According to PET-OMAD-S (machine-learned potential), hexagonal La2O3 (remark: doubtful: it relaxed to a cell whose proportions differ from the given one's by over 8%) has a shear modulus (Hill average) of 94.08 GPa, a Young's modulus (Hill average) of 233.0 GPa, an elastic constant C11 of 346.3 GPa, an elastic constant C12 of 69.09 GPa, an elastic constant C13 of 91.69 GPa and an elastic constant C33 of 184.6 GPa. At the DFT-PBE level, zinc-blende MgSe shows an energy relative to the rocksalt structure of -15.28 meV/atom. At the RPBE level, δ-AuSn (remark: without LO-TO splitting) shows a top optical phonon of 149 cm⁻¹. According to DFT-PBEsol, CdZnS2 [P-4m2] (+1.2% biaxial strain in the (001) plane) has a computed band gap of 1.37 eV. At the SevenNet-0 (machine-learned potential) level, MgO3Zn2 [P3m1, no. 156] (under uniaxial strain of +1.5% in the [0001] direction) shows a volume of 12.5 Å³ per atom. At the PET-MAD-S 1.6 (machine-learned potential) level, C2NbW [Pmm2, no. 25] shows a volume of 11.1 Å³ per atom. At the DFT-PBE level, B1 SbSc shows a bulk modulus of 67 GPa. Experiment gives SbSc (Fm-3m) a bulk modulus of 58 GPa. According to DFT-r2SCAN, HfNNb [P4/nmm, no. 129] has a bulk modulus of 220 GPa. According to DFT-PBE, AlCu3 [P-6m2, no. 187] (in the NiCu3 lattice) has a density of states within about 0.2 eV of the Fermi level of 0.262 states/eV per atom and a mean Fermi velocity of 7.943 10⁵ m/s. According to PET-OMAD-S (machine-learned potential), B2 AlNi has a bulk modulus of 156 GPa. Experimentally, AlNi (Pm-3m) has a bulk modulus of 158 GPa. At the DFT-PBEsol level, hcp Re shows a bulk modulus of 402 GPa. In the lab, it shows a bulk modulus of 372 GPa (hcp, earlier compression experiment). According to DFT (LDA), Au2RhSc3 [P-3m1, no. 164] (remark: doubtful: it includes the strain energy of another functional's geometry) has an energy of mixing from ScRh and ScAu in the Pm-3m structure of 38.88 meV/atom. At the SCAN level, BGa3P4 [P-43m, no. 215] (remark: doubtful: it includes the strain energy of another functional's geometry) shows an energy of formation of -0.33 eV per atom. According to DFT-PBEsol, perovskite AlCTi3 has an energy of formation of -0.64 eV per atom. According to DFT-PBEsol, CdSe [Cmc21] has a volume of 28.3 Å³ per atom. When CdSe (P63mc) is measured, the volume is 28.05 Å³/atom (diffraction). According to DFT-PBE, NiSbY [F-43m, no. 216] has a volume of 21.6 Å³ per atom. In experiments on it, the volume is 20.96 Å³/atom (diffraction).